Simulation summary

InAgRb2F6 in Fm-3m, #225 by GGA-PBEsol (remark: doubtful) -> harmonic mean of the directional hole effective masses 1.876 mₑ
SnSi5Ge6 in Cm, #8, uniaxial strain ε = -1.2% along [100] by GGA-PBE -> unit-cell edge length a 13.21 Å, unit-cell edge length b 4.038 Å, c-axis length 11.43 Å, density ρ 4.174 g/cm³, average nearest-neighbor distance 2.429 Å, distance from tin to the closest atom in its first coordination shell 2.593 Å
Ru2CoHf3B3 in Amm2, #38, +1% (100) biaxial strain by GGA-PBEsol -> strain energy per atom 3.521 meV/atom, avg. in-plane stress (+ = tension) 4.616 GPa
W2P in I4_1/amd, #141 by PET-OMat-S (machine-learned potential) -> formation energy 0.43 eV/atom
Hg3Cd3STe5 in Pmmm by r2SCAN meta-GGA (remark: doubtful: it includes the strain energy of another functional's geometry) -> formation energy -0.25 eV/atom
GaSc7N8 in Cmmm, #65 by PET-OMAD-S (machine-learned potential) -> formation energy -1.84 eV/atom
AgAu in Pm-3m, #221 by GGA-PBE -> near-Fermi-level density of states (DOS, window half-width ≈ 0.2 eV) 0.287 states/eV per atom, average Fermi velocity 12.91 10⁵ m/s, ΔE relative to R-3m 11.74 meV/atom
Tl2Se, sheet by MACE-MPA-0 (machine-learned potential) -> average in-plane Young's modulus Y2D 11.49 N/m
Pb3ZrS8, 2D form by LAK -> electron affinity χ 6.69 eV
Ge9Si in R3m, +2.4% biaxial strain in the (0001) plane, other dimensions held by DFT-LDA -> strain energy per atom 13.45 meV/atom, avg. in-plane stress (+ = tension) 3.926 GPa
MoW2S5Se in Cm, #8 by PBE+D3(BJ) -> theoretical minimum direct band gap 1.466 eV
Mn6VSbO12 in C2/m, #12 by PBE+U -> unit-cell edge length a 10.44 Å, unit-cell edge length b 7.886 Å, c-axis length 7.298 Å, β (conventional cell) 133.5 degrees
HfSeS in P-3m1, #164 by PBE+D3(BJ) -> unit-cell edge length a 3.663 Å, c-axis length 23.71 Å, density ρ 6.981 g/cm³, average nearest-neighbor distance 2.605 Å, distance from selenium to the closest atom in its first coordination shell 2.657 Å, maximum distance from Se to its first-shell neighbors 2.658 Å
CSiO4 in F-43m, #216 by GGA-PBE -> Voigt-Reuss-Hill Poisson ratio ν_VRH 0.329, polycrystalline P-wave velocity 11.17 km/s, transverse acoustic velocity vT in polycrystalline form 5.645 km/s, Debye temperature ΘD from the average sound velocity 788.7 K
Ni3Ba2KO6 in Fmmm, #69 by PBE+U -> volume 15.2 Å3/atom
Mo4SSe3Te4 in Pm, -2.4% uniaxial strain along [010] by DFT-LDA -> theoretical band gap 0.37 eV
InSb by PBE+D4 (remark: without LO-TO splitting) -> highest phonon wavenumber at q = 0 (without LO–TO splitting) 175 1/cm; vs observed: highest zone-centre phonon 179.6 cm⁻¹ (zincblende, 300 K, polarized micro-Raman)
zinc-blende ZnS, uniaxial strain ε = +1% along [110] by GGA-PBE -> density ρ 3.992 g/cm³, average nearest-neighbor distance 2.358 Å, distance from sulfur to the closest atom in its first coordination shell 2.358 Å, maximum distance from S to its first-shell neighbors 2.364 Å, strain averaged over the two transverse directions -0.284 %; vs observed: unstrained ZnS (sphalerite, F-43m): density 4.079 g/cm³
Cr2Hf3N5 in R-3m, #166 by MACE-MPA-0 (machine-learned potential) -> formation energy -1.25 eV/atom
LiGaSe2 in R3m by PBE+D3(BJ) (remark: doubtful: so small a gap may close between the k-points) -> theoretical band gap 0.08 eV; vs observed: LiGaSe2 (Pna21): band gap 3.57 eV
NaLaTi2O6 in I-42m by DFT-LDA (remark: doubtful: it includes the strain energy of another functional's geometry) -> formation energy -3.37 eV/atom
GaInS3 in R-3, #148 by BLYP -> formation energy -0.47 eV/atom
Ti2SrBaO6 in Amm2, #38, -0.5% (010) biaxial strain by rev-vdW-DF2 -> CBM effective mass 0.61 mₑ
In2LiNaTe2 in P-3m1, #164, keeping the NaLiAu2Te2 lattice by DFT-LDA -> near-Fermi-level density of states (DOS, window half-width ≈ 0.2 eV) 0.314 states/eV per atom
HfTi5C3N3 in Cm, +2.4% biaxial strain in the (100) plane by vdW-DF-cx -> near-Fermi-level density of states (DOS, window half-width ≈ 0.4 eV) 0.318 states/eV per atom
ScLaTe3 in P3m1, #156, keeping the LaAlTe3 lattice by MACE-MPA-0+D3(BJ) (machine-learned potential) -> GH 6.00 GPa, modulus of elasticity (Hill average) 17.06 GPa, elastic stiffness constant C11 41.99 GPa, elastic stiffness constant C12 26.97 GPa, elastic stiffness constant C13 35.89 GPa, elastic stiffness constant C33 65.13 GPa
CaCu5-type Cu5Gd, (0001) biaxial strain, ε∥ = +2%, ε⊥ = 0 by GGA-PBEsol -> density of states at the Fermi level 0.656 states/eV per atom, spin polarisation near the Fermi level 5.44 %, avg. in-plane stress (+ = tension) 4.665 GPa
NbHfSi2O8 in I-4m2, #119 by MACE-MPA-0 (machine-learned potential) -> compression modulus 204 GPa
GaAgS2 in P-6m2, #187 by DFT-LDA -> volume 21.7 Å3/atom; vs observed: GaAgS2 (I-42d): volume 21.30 Å³/atom (diffraction)
CdSiS3, sheet by HSE06 hybrid DFT (remark: doubtful: this k-mesh is coarse for a metal) -> work function Φ 4.85 eV
TiSiC2 in R3m, +1.5% biaxial strain in the (0001) plane, other dimensions held by GGA-PBEsol (remark: without LO-TO splitting) -> highest phonon wavenumber at q = 0 (without LO–TO splitting) 731 1/cm
TiC in Fm-3m, #225, keeping the HfC lattice by GGA-PBEsol (remark: without LO-TO splitting) -> highest phonon wavenumber at q = 0 (without LO–TO splitting) 329 1/cm